Calculations on TaNbCo4 (P-6m2) ((0001) in-plane biaxial strain of +0.8%) with DFT (PBE) yield a volume per atom of 12.8 Å3/atom.
With DFT (PBE), we obtain for rock-salt TiC (Fm-3m) a volume per atom of 10.2 Å3/atom. Measurements on it find a volume of 10.13 Å³/atom (diffraction).
Calculations on Li2AgF3 (C2/m) with RPBE+D3 (remark: doubtful: it includes the strain energy of another functional's geometry) yield a ΔE (vs. P-3m1 phase) of 60.05 meV per atom.
With PET-MAD-S 1.6 (machine-learned potential), we obtain for Al2AsBi (P3m1) a G_VRH of 29.48 GPa, an aggregate Young's modulus Y (VRH) of 74.88 GPa, an elastic stiffness constant C11 of 93.50 GPa, an elastic stiffness constant C12 of 37.29 GPa, an elastic stiffness constant C13 of 26.95 GPa and an elastic stiffness constant C33 of 119.7 GPa.